willemite-II trisilicon tetranitride, -1.5% [001] uniaxial strain by non-SCC DFTB (tight binding) → volume 9 Å³/atom; vs experimental value: unstrained Si3N4 (P63/m): volume = 10.39 Å³/atom (150 K, diffraction)
SnGeSSe, nanosheet, +2% uniaxial strain along the shortest lattice vector by PBEsol → hole mass (harmonic mean over directions) 0.182 m_e, energy relative to the unstrained cell 1.728 meV/atom, uniaxial stress, positive in tension 1.361 N/m
rock-salt TiN (Fm-3m), +0.75% uniaxial strain along [111] by MEAM (force field) → lowest optical phonon at the zone centre (negative if imaginary) 541.4 cm⁻¹
cubic rubidium aluminate (RbAlO2) (No. 227), (111) in-plane biaxial strain of -1.6% by HSE06@PBE → theoretical smallest direct gap 5.114 eV
19H-carborundum by GFN1-xTB (tight binding) → theoretical band gap 2.3 eV; vs experimental value: SiC (phase not stated): band gap = 2.3 eV (298 K, one of two polymorphs)
tetragonal BSbO4 (No. 82) by LDA → mean electron effective mass 0.57 m_e
trigonal CuZnO2 (No. 156) by PBEsol (remark: doubtful) → formation energy -0.9 eV/atom
Al2S3 (R-3c) by HSE06@PBE → theoretical band gap 3.4 eV; vs experimental value: Al2S3 (α, P61): band gap = 4.1 eV (300 K)
W2MoReTe8 (Pm), at 6 GPa by PBE+D3(BJ) → density of states within about 0.4 eV of the Fermi level 0.402 states/eV per atom
GeSiO4 (F-43m) by PBE (remark: doubtful) → lattice constant a 7.779 Å
trigonal zinc germanium dinitride (ZnGeN2) (No. 156), +2.4% [11-20] uniaxial strain by LDA → energy relative to the unstrained cell 4.291 meV/atom, uniaxial stress, positive in tension 5.164 GPa
HfTa2NbN4 (P-6m2), P-6m2 order with 20% unlike pairs by PBE → density of states within about 0.4 eV of the Fermi level 0.254 states/eV per atom, energy relative to the P3m1 order with 20% unlike pairs 2.981 meV/atom
monoclinic Ga6AlN7 (No. 12) by PBE → elastic Debye temperature 723.6 K
tetragonal CaMnAsBi (No. 139), (001) in-plane biaxial strain of +3% by r2SCAN → largest spin moment on one atom 3.961 μB
trigonal GeSSe (No. 156) by r2SCAN+rVV10 → bulk modulus 40 GPa
triclinic LaB2O4Cl (No. 2), pressurized to 12 GPa by HSE06@PBE → theoretical band gap 7.6 eV